Computed values

At the r2SCAN level, Al4PNSb2 [Amm2] shows a volume of 21.1 Å³ per atom.

At the r2SCAN level, ordered Mg0.5Zn0.5O [R3m] shows a volume of 11.8 Å³ per atom.

According to SevenNet-0 (machine-learned potential), ZnSe (zinc selenide) [P42/mnm] has a volume of 24.9 Å³ per atom. Experimentally, ZnSe (F-43m) has a volume of 22.76 Å³/atom (diffraction).

According to r2SCAN, ordered In0.625Ga0.375N [Cm] has a volume of 13.9 Å³ per atom.

According to r2SCAN, ordered Cd0.75Hg0.25TlCl [I-42m] (+1.2% isotropic strain within the (001) plane) has a volume of 30.1 Å³ per atom.

At the HSE06 level, MoRu2 [P-6m2] shows a volume of 13.9 Å³ per atom.

At the MACE-MPA-0 (machine-learned potential) level, TiCuZnIn [F-43m] shows a volume of 15.9 Å³ per atom.

According to LDA, LaZn2GaGe [Imm2] has a volume of 18.6 Å³ per atom.

According to r2SCAN, Y2Ag2Ga [Cmmm] has a volume of 22.3 Å³ per atom.

At the PBEsol level, Cr2AlB2 [Cmmm] shows a volume of 9.2 Å³ per atom.

According to HSE06, Ta2W5 [R-3m] has a volume of 16.3 Å³ per atom.

At the SevenNet-l3i5 (machine-learned potential) level, ScIrSi [P-62m] shows a volume of 15.9 Å³ per atom.

At the PET-OMat-S (machine-learned potential) level, Na3Ca3P2Sb [P-62m] shows a volume of 25.0 Å³ per atom.

At the revPBE0 level, ordered Al0.25Sc0.25In0.5N [Cmmm] shows a volume of 11.4 Å³ per atom.

At the LDA level, PbHfO3 [R3m] (at 15 GPa) shows a volume of 12.6 Å³ per atom. When PbHfO3 (Pbam) at ambient pressure is measured, the volume is 13.97 Å³/atom (diffraction).

At the r2SCAN+D3(BJ)-ATM level, Ba2TlTaO6 [Fm-3m] shows a volume of 14.9 Å³ per atom.

At the r2SCAN level, BeZn3Se2Te2 [Pmm2] shows a volume of 24.1 Å³ per atom.

According to HISS, Ti2Rh2Co3Ni [Fmmm] (+1.2% [001] uniaxial strain) has a volume of 12.0 Å³ per atom.

At the PET-MAD-S 1.6 (machine-learned potential) level, AuAlTe2 [I-42d] shows a volume of 30.0 Å³ per atom.

At the PBEsol level, Na2NiPd2Se4 [Fmmm] shows a volume of 21.5 Å³ per atom.

According to HSE06, HfNb2 [P-6m2] has a volume of 19.4 Å³ per atom.

According to PBEsol, ordered Si0.5Ge0.5C [P-4m2] has a volume of 11.1 Å³ per atom.

At the r2SCAN+D3(BJ) level, KGaAsH [P3m1] shows a volume of 20.7 Å³ per atom.

According to SevenNet-l3i5 (machine-learned potential), LiAgGa2S4 [I-42m] (-1.2% biaxial strain in the (001) plane) has a volume of 20.8 Å³ per atom.

According to PBEsol, ZrTiGe [P4/nmm] has a volume of 17.6 Å³ per atom.

According to LDA, rock-salt yttrium arsenide has a volume of 23.0 Å³ per atom. As measured, it has a volume of 24.21 Å³/atom (diffraction).

At the PBEsol level, A15 Nb3Rh (+2% isotropic strain within the (111) plane) shows a volume of 16.9 Å³ per atom. When unstrained Nb3Rh (Pm-3n) is measured, the volume is 16.73 Å³/atom (diffraction).

According to PBEsol, AuAlS2 [P3m1] has a volume of 17.7 Å³ per atom.

According to SevenNet-0 (machine-learned potential), FeNiZn2 [P4/mmm] (remark: doubtful: it relaxed to a cell whose proportions differ from the given one's by over 8%) has a volume of 12.5 Å³ per atom.

At the PBEsol level, Hf2RuNi [P4/mmm] shows a volume of 16.1 Å³ per atom.

According to MACE-MPA-0 (machine-learned potential), ordered Cs0.5Rb0.5CaSb [P4mm] has a volume of 41.7 Å³ per atom.

According to PET-OMat-S (machine-learned potential), ordered AlP0.8As0.2 [I-4] has a volume of 21.4 Å³ per atom.